Computed values

compound, space group, case, method, remark, result, lab value
shandite-type Ni3In2S2, -, "(0001) surface plane, no spin", r2SCAN, -, work function 4.8 eV, -
tetragonal I6 Pd1 Tl4, "P4/mnc, No. 128", (210) surface plane, r2SCAN+rVV10, -, surface energy 0.2 J/m², -
monoclinic Al1 Cd1 Rb1 Te3, "C2/c, No. 15", -, HSE06, -, volume 37 Å³ per atom, -
Li2Lu2Y4N7, R3m, -, r2SCAN, -, computed band gap 0.0 eV, -
monoclinic ordered CsCdIn0.5Al0.5Te3, "C2/c, No. 15", temperature: 300, Boltzmann equation in r2SCAN, -, "mean lattice thermal conductivity at 300 K by the Boltzmann equation in r2SCAN 0.28 W/(m K); lattice thermal conductivity in its worst direction at 300 K by the Boltzmann equation in r2SCAN 0.18 W/(m K); ratio of the best direction's lattice thermal conductivity to the worst's at 300 K by the Boltzmann equation in r2SCAN 1.78; mean width of the phonons, as a share of their frequency, in r2SCAN at 300 K 6.0 %; share of the lattice thermal conductivity that is tunnelling between modes in r2SCAN at 300 K 44 %", -
rhombohedral Ba7 Fe2 Na1 Nb3 O24 Ti3, "R3m, No. 160", -, "PBEsol+U, for one domain at 0 K", -, size of the longitudinal piezoelectric coefficient d along c 14.6 pC/N, -
monoclinic silver cyanate, "P2_1/m, No. 11", -, optB86b-vdW, -, magnetic moment 0.0 μB per atom, -
rosickyite (sulfur), -, -, BSE on r2SCAN, -, linear dichroism of the S K edge 0.75 Mb; depth of the S K edge's first peak under the conduction band by the Bethe-Salpeter equation 2.1 eV, -
Hf2CN, P4/mmm, -, r2SCAN, -, shear modulus 205 GPa; Young's modulus 490 GPa, -
rhombohedral B4 C1 Sc1 Zr2, "R-3m, No. 166", -, r2SCAN, -, phonon-limited resistivity at 300 K 17 μΩ cm, -
orthorhombic In1 Na1 Sb4, "F222, No. 22", (110) surface plane, r2SCAN+rVV10, perhaps lowered by a distortion, surface energy 0.5 J/m², -
tetragonal C1 Ca4 O1 Pb2 Sc2, "P4/mmm, No. 123", (103) surface plane, r2SCAN, -, surface energy 1.1 J/m², -
hexagonal Cs1 Ni1 O2, "P6/mmm, No. 191", -, r2SCAN+U, -, formation energy -1.1 eV per atom, -
GaAlSi2As2, P63mc, (20-21) surface, r2SCAN+rVV10, may be polar, surface energy 1.2 J/m², -
tetragonal Al2 Be1 C2, "P-4m2, No. 115", carriers: electrons, "PBEsol, with HSE06's band energies", -, "acoustic phonons' share of the electrons' resistance, to the nearest 5% 25 %; electrons' density-of-states mass on HSE06's bands 0.63 mₑ", -
Mg3As2, Ia-3, -, r2SCAN+rVV10, -, volume 23 Å³ per atom, volume 23.43 Å³/atom (diffraction)
orthorhombic Pt1 S1 Sn1, "Pca2_1, No. 29", -, QSGW, -, computed band gap 1.0 eV, -
orthorhombic Mg1 N4 Ti3, "Cmmm, No. 65", -, G0W0 from r2SCAN, -, lifetime of electrons at 2 eV by G0W0 2.6 fs; inelastic mean free path of electrons at 2 eV by G0W0 0.5 nm; inelastic mean free path of electrons at 5 eV by G0W0 0.3 nm; lifetime of holes at 2 eV by G0W0 9.3 fs; inelastic mean free path of holes at 2 eV by G0W0 3.9 nm, -
hexagonal K3 O1, "P6_3/mcm, No. 193", -, r2SCAN+rVV10, -, magnetic moment 0.0 μB per atom, -
hexagonal ordered W0.5Mo0.5Te2, "P-6m2, No. 187", "temperature: 900, bands: hse06, carriers: electrons, doping: 19", phonons at Γ and the response to a field (r2SCAN+rVV10), -, "static permittivity, as AMSET was given it 15.8; polar phonon's effective energy 29 meV", -
monoclinic Ag1 Li1 Lu2 Mg8 S12, "C2, No. 5", element: Ag, "r2SCAN, harmonic", -, root-mean-square displacement of Ag along one axis at 298 K by r2SCAN 0.142 Å, -
orthorhombic Ir1 P1 Te1, "Pbca, No. 61", -, Boltzmann equation in r2SCAN, -, "share of the lattice thermal conductivity that is tunnelling between modes at 300 K by the Boltzmann equation in r2SCAN 0.48 %; ratio of the best direction's lattice thermal conductivity to the worst's at 300 K by the Boltzmann equation in r2SCAN 1.74; lattice thermal conductivity in its worst direction at 300 K by the Boltzmann equation in r2SCAN 17.05 W/(m K); mean width of the phonons, as a share of their frequency, in r2SCAN at 300 K 0.2 %; mean lattice thermal conductivity at 300 K by the Boltzmann equation in r2SCAN 24.75 W/(m K)", -
orthorhombic Ba1 Fe2 Se3, "Pmc2_1, No. 26", -, r2SCAN, -, volume 25 Å³ per atom, "Ba1 Fe2 Se3 (Pnma): volume 25.21 Å³/atom (300 K, diffraction)"
HfTaGeAs3, Pmm2, -, PBEsol, -, magnetic moment 0.0 μB per atom, -
Co3NiSi4, R3, -, r2SCAN, -, shear modulus 119 GPa; Young's modulus 307 GPa, -
GeSO4, Pnma, -, r2SCAN+rVV10, -, volume 13 Å³ per atom, -
rhombohedral C1 N1 Os4 Tc4, "R-3m, No. 166", -, r2SCAN, -, depth of absorption at 30.4 nm by TDDFT 20.9 nm; depth of absorption at 58.4 nm by TDDFT 3.9 nm; reflectance at 30.4 nm by TDDFT 0.73 %; reflectance at 58.4 nm by TDDFT 37.3 %, -
Li3MoO4, Pc, -, r2SCAN+U, -, bulk modulus 84 GPa, -
rhombohedral Cu1 Lu1 Te4 Zn2, "R3m, No. 160", -, r2SCAN+rVV10, -, shear modulus 20 GPa; Young's modulus 53 GPa, -
rhombohedral Br8 I6 Zr7, "R3, No. 146", temperature: 300, "derived from AMSET without the carriers' screening of phonons (r2SCAN's bands fitted to HSE06's, with spin-orbit coupling), and from the phonons' Boltzmann equation (r2SCAN+rVV10)", -, peak figure of merit with holes at 900 K for the lattice scaled from 300 K 0.96, -
Ta7W2ReSb2, P-4m2, -, r2SCAN+rVV10, -, formation energy -0.1 eV per atom, -
trigonal Au5 Cs2 In8, "P-3m1, No. 164", spin-orbit: if heavy, "Ziman's formula (on r2SCAN's electron-phonon coupling, with PBEsol's spin-orbit correction)", -, "rise of the phonon-limited resistivity with temperature at 300 K in r2SCAN, with any correction for spin-orbit coupling 0.342 % per K", -